First-principles data

According to LAK, barium hafnium tantalum oxide (Ba2HfTaO6) [P4/mmm] (remark: doubtful: it includes the strain energy of another functional's geometry) has an E_form of -3.46 eV per atom.
At the DFT (PBEsol) level, ordered MnS0.5Te0.5 [P3m1] (remark: not the ground state) shows an E_form of -0.03 eV per atom.
At the DFT (PBEsol) level, BST50 [P4/mmm] (applied [110]–[001] shear of +3%) (remark: doubtful: the result may have an error that comes from the set-up or the analysis) shows an electron effective mass of 0.56 m_e.
At the LAK level, ZnMgGeSb2 [P-6m2] (at p = 1.5 GPa) shows an electronic density of states near the Fermi level (within about 0.2 eV) of 0.334 states/eV per atom.
At the DFT (PBEsol) level, Rb2PtC2 [P-3m1] shows a volume of 25.7 Å3/atom. Experiment gives it a volume of 26.08 Å³/atom (diffraction).
According to MACE-MPA-0 (machine-learned potential), thallium vanadium tin fluoride (Tl4VSnF12) [P-3m1] has a Voigt–Reuss–Hill shear modulus of 7.94 GPa, a Young's modulus (Voigt–Reuss–Hill average) of 21.51 GPa, an elastic stiffness constant C11 of 39.80 GPa, an elastic stiffness constant C12 of 24.84 GPa, an elastic stiffness constant C13 of 15.94 GPa and an elastic stiffness constant C33 of 32.66 GPa.
According to DFT (PBE), intermetallic FeCoPt2 [I-4m2] has a ρ of 15.25 g/cm^3, a mean nearest-neighbor separation of 2.684 angstrom, an a of 3.796 angstrom, a length of lattice vector c of 7.632 angstrom and an average Pt-site bond length (12 nearest neighbors) of 2.689 angstrom.
At the PET-OMAD-S (machine-learned potential) level, Pb4SSe2Te [P3m1] shows an E_form of -0.33 eV per atom.
At the TPSS level, VPt2Si3 [Pmc21] (+2.4% biaxial strain in the (001) plane) shows an electronic density of states near the Fermi level (within about 0.4 eV) of 0.385 states/eV per atom.
According to revPBE+D3(BJ), cubic lanthanum aluminate (biaxially strained by +2% in the (001) plane) has an elastic strain energy of 9.770 meV atom⁻¹ and a ⟨σ_∥⟩ (tension positive) of 6.984 GPa.
According to DFT (LDA), scandium gallium aluminum oxide (Sc2GaAlO6) [P-6m2] (-3% biaxial strain in (0001), no Poisson relaxation) has a directionally averaged hole effective mass (harmonic mean) of 1.138 m_e, an elastic strain energy of 33.11 meV atom⁻¹ and a ⟨σ_∥⟩ (tension positive) of -17.73 GPa.
According to DFT (PBEsol), PtCoO2 [R-3m] (+2% uniaxial strain along [0001]) has an a of 2.790 angstrom, a length of lattice vector c of 18.09 angstrom, a ρ of 11.69 g/cm^3, a mean nearest-neighbor separation of 1.925 angstrom, a minimum first-shell distance around Pt of 2.020 angstrom and a maximum distance from Pt to its first-shell neighbors of 2.020 angstrom. Measurements on unstrained PtCoO2 (delafossite, R-3m) find a = 2.82, c = 17.8 Å.
According to rev-vdW-DF2, AlB5N4P2 [P3m1] (at p = 1.5 GPa) has a ΔV/V_0 of -8.789 %.
At the DFT (PBEsol) level, copper zinc oxide (CuZn2O3) [I-4m2] shows a volume of 11.6 Å3/atom.
At the RPBE level, TaLi2SbO6 [R3] (biaxially strained by -1.2% in the (11-20) plane) (remark: doubtful) shows a directionally averaged hole effective mass (harmonic mean) of 2.063 m_e.
At the SCAN level, MnFeNi2 [Pmm2] shows a calculated E_g of 0.00 eV.
According to DFT (PBEsol), tungsten has an electronic density of states near the Fermi level (within about 0.2 eV) of 0.450 states/eV per atom, an avg. Fermi velocity v_F of 8.221 10⁵ m/s, a Voigt–Reuss–Hill shear modulus of 157.3 GPa, a Young's modulus (Voigt–Reuss–Hill average) of 406.8 GPa, an elastic stiffness constant C11 of 547.7 GPa and an elastic stiffness constant C12 of 216.9 GPa. Experiment gives it a shear modulus of 160 GPa (bcc, polycrystal), a Young's modulus of 390 GPa (fibre, tensile), a C11 of 501 GPa (cubic, single crystal, 293 K) and a C12 of 206 GPa (single crystal).
According to GFN1-xTB (tight binding), wurtzite boron arsenide [P6_3mc] (biaxially strained by +1% in the (0001) plane) has a calculated minimum direct energy gap of 2.505 eV. In the lab, unstrained BAs (zinc blende, F-43m) shows a smallest direct gap of 4.12 eV (300 K, spectroscopic ellipsometry).
According to GLLB-SC, cadmium zinc fluoride (Cd2ZnF6) [Immm] (at p = 6 GPa) has an electron effective mass of 0.46 m_e.
According to optB88-vdW, distorted 1T-niobium ditelluride (at p = 1.5 GPa) has a calculated E_g of 0.00 eV. In experiments on NbTe2 (C2/m) at ambient pressure, the band gap is 0 eV (a metal, no gap).
According to MACE-MPA-0 (machine-learned potential), a sheet of BiSbSe3 has an E_form of -0.35 eV per atom.
According to MACE-MPA-0 (machine-learned potential), barium scandium hafnium oxide (BaSc2HfO6) [R32] has a volume of 13.5 Å3/atom.
At the GFN1-xTB (tight binding) level, indium gallium aluminum phosphide (InGaAlP3) [P3m1] shows a volume of 23.1 Å3/atom.
At the EAM (force field) level, intermetallic Ti2CuAl [P4/mmm] (remark: doubtful: it relaxed to a cell whose proportions differ from the given one's by over 8%) shows an elastic stiffness constant C44 of 58.36 GPa, a Hill-averaged Poisson ratio of 0.340, a longitudinal wave speed c_L in a polycrystal of 5.616 km/s, a transverse sound velocity v_t of the polycrystalline aggregate of 2.764 km/s and a θ_D from elastic constants of 366.2 K.
According to DFT (PBEsol), strontium zirconium titanium oxide (Sr2ZrTiO6) [I4/m] has a directionally averaged hole effective mass (harmonic mean) of 2.091 m_e.
At the DFT (r2SCAN) level, copper indium gallium oxide (Cu2InGaO4) [C2/m] shows an electron effective mass of 0.48 m_e.
According to rSCAN, intermetallic TaW [Cmmm] has an electronic density of states near the Fermi level (within about 0.2 eV) of 0.750 states/eV per atom and an avg. Fermi velocity v_F of 6.441 10⁵ m/s.
At the DFT (PBE) level, AuInH2O4 [Pm] shows an electronic density of states near the Fermi level (within about 0.2 eV) of 0.301 states/eV per atom.
At the r2SCAN+rVV10 level, Ta2O5 [Pmm2] (-2% biaxial strain in the (001) plane) shows an electron effective mass of 0.60 m_e.
At the DFT (PBE) level, a 2D slab of lead chromium tungsten telluride (Pb2CrWTe6) shows a maximum spin magnetic moment on a single atom of 2.457 μ_B.
According to DFT (r2SCAN), intermetallic Ti2TaWRu4 [P4/mmm] has an electronic density of states near the Fermi level (within about 0.2 eV) of 1.153 states/eV per atom.
According to DFT (PBE), rhombohedral bismuth ferrite (biaxially strained by -3% in the (10-10) plane) (remark: not the ground state) has a magnetic moment per atom of 0.72 Bohr magnetons per atom. When BiFeO3 (perovskite) is measured, the saturation moment per atom is 0.01 μB (in a saturating field, 5 K, weak ferromagnetism of canted antiferromagnet, epitaxial film, SQUID magnetometry).